Simulation summary

[PBEsol] Ag2CuPO4 (P1), -1.6% uniaxial deformation along [001]: volume = 12.4 Å³ per atom
[BEEF-vdW] Al6PSb5 (Pmmm), under an applied pressure of 6 GPa: volume = 19.6 Å³ per atom
[r²SCAN] La4RhAg3 (Pmm2), -0.75% equibiaxial strain in (100): volume = 27.5 Å³ per atom
[PBEsol] Re2Co3Zn (P-3m1) (remark: doubtful: this method may have relaxed the cell to another structure than the given one): volume = 12.0 Å³ per atom
[SevenNet-0 (machine-learned potential)] EuMgAl3 (I-4m2): volume = 22.6 Å³ per atom
[PBEsol] PtCuPO2 (Cmc21): volume = 13.2 Å³ per atom
[r²SCAN+rVV10+SOC] CS14 (R-3m): volume = 25.4 Å³ per atom [lab value: volume = 25.30 Å³/atom (diffraction)]
[LDA] BeHg3S4 (P-43m): volume = 21.3 Å³ per atom